Computed values

In5GaN6 [P3m1], -1% uniaxial strain along [0001] by PBE → volume 15.3 Å³ per atom
TaV₇N₈ [Fmm2, orthorhombic] by PBEsol → E_f -1.38 eV/atom
antimony sulfoiodide [Pnma, orthorhombic], input geometry: Pna21, No. 33 by PET-OMAD-S+D3(BJ) (machine-learned potential) → volume 26.3 Å³ per atom [experimental value: volume 29.49 Å³/atom (diffraction)]
Mn₆InZnN₂ [P4/mmm, tetragonal], fixed Mn₆AgZnN₂ cell by PBEsol → density of states within about 0.2 eV of the Fermi energy 0.814 states/eV per atom, DOS spin polarization near EF -22.36 %, maximum site-projected spin moment 1.295 Bohr magnetons [experimental value: unstrained Mn6InZnN2 (alloy, Pm-3m): ordered moment 2.49 μB (for Mn, 10 K, neutron powder diffraction)]
BiSbI6, sheet by PBEsol (remark: without LO-TO splitting) → ω_max(Γ) 167 cm^-1
ThGa₂ [I4₁/amd, tetragonal], (001) plane strained biaxially by +0.8% by MACE-MPA-0 (machine-learned potential) (remark: without LO-TO splitting) → ω_max(Γ) 255 cm^-1
NaBa₄V₃O₁₂ [Im-3m, cubic] by r2SCAN → magnetization M 0.00 Bohr magnetons per atom
TlBiSe2 [R-3m] by LDA → lowest Γ-point phonon frequency excluding acoustic modes (imaginary reported as negative) 50.95 cm^-1
WMoO₆, sheet, ε_biax = +2% in plane by HSE06 → calculated E_gap 2.85 eV
cadmium oxide [Fm-3m, cubic] by LDA (remark: doubtful: it includes the strain energy of another functional's geometry) → E_f -1.23 eV/atom [experimental value: formation enthalpy -258.4 kJ/mol (cubic, 298 K)]
WPF [P-6m2, hexagonal], pressure: 1 GPa by r²SCAN+rVV10 → volume 14.4 Å³ per atom
In2TeS [Fmmm], at 1 GPa by PBEsol → cell length a 6.885 Å, length of lattice vector b 11.16 Å, c lattice constant 11.19 Å, ρ_calc 6.011 g cm⁻³, average nearest-neighbor distance 2.794 Å, d_min(Te–first shell) 2.807 Å
Sc₄InN₅ [R-3m, rhombohedral] by MACE-MPA-0 (machine-learned potential) (remark: without LO-TO splitting) → ω_max(Γ) 606 cm^-1
ilmenite cadmium titanate [R-3, rhombohedral] by PBE → volume 12.3 Å³ per atom [experimental value: volume 11.85 Å³/atom (diffraction)]
ScRu₃Fe₃P₄ [P-6m2, hexagonal] by PBE → magnetization M 0.00 Bohr magnetons per atom
MgCdCo₄O₈ [F-43m, cubic], (110) plane strained biaxially by +0.75% by CHGNet 0.3.0 (machine-learned potential) → volume 10.5 Å³ per atom
YRu₃Si₂ [P6/mmm, hexagonal], (0001) plane strained biaxially by -1% by PBE → calculated E_gap 0.00 eV
B1 calcium sulfide, pressure: 0.5 GPa by r2SCAN → Tm 2809 K [experimental value: CaS (Fm-3m) at ambient pressure: melting point 2400 °C]
CuAlI₄, sheet by PBE → ionization potential (IP) 4.77 eV
hafnium silicate [P-4m2, tetragonal] by AM05 → volume 9.9 Å³ per atom [experimental value: HfSiO4 (I41/amd): volume 10.73 Å³/atom (diffraction)]
MgCd₂ZnS₄ [P3m1, trigonal], uniaxial [11-20] strain of -1.2% by PBE → volume 24.0 Å³ per atom
WMoS₂Se₂ [P-6m2, hexagonal] by r²SCAN+D3(BJ)-ATM → K0 52 GPa
SnGe₁₃ [Cm, monoclinic], (010) plane strained biaxially by -3% by SevenNet-l3i5 (machine-learned potential) → volume 23.8 Å³ per atom
wurtzite zinc selenide, initialized in the wurtzite phase by PBEsol → single-crystal elastic constant C33 124.3 GPa, single-crystal elastic constant C44 23.33 GPa, ν (Hill average) 0.312, vL (polycrystal) 4.390 km/s, polycrystalline transverse sound velocity 2.293 km/s, Debye temperature ΘD from the average sound velocity 270.9 K [experimental value: ZnSe (F-43m): longitudinal speed of sound 4.37 km/s, transverse speed of sound 2.46 km/s, Debye temperature 278.5 K (from elastic constants, ultrasonic elastic constants at low temperature); ZnSe (zinc blende, F-43m): Poisson's ratio 0.28]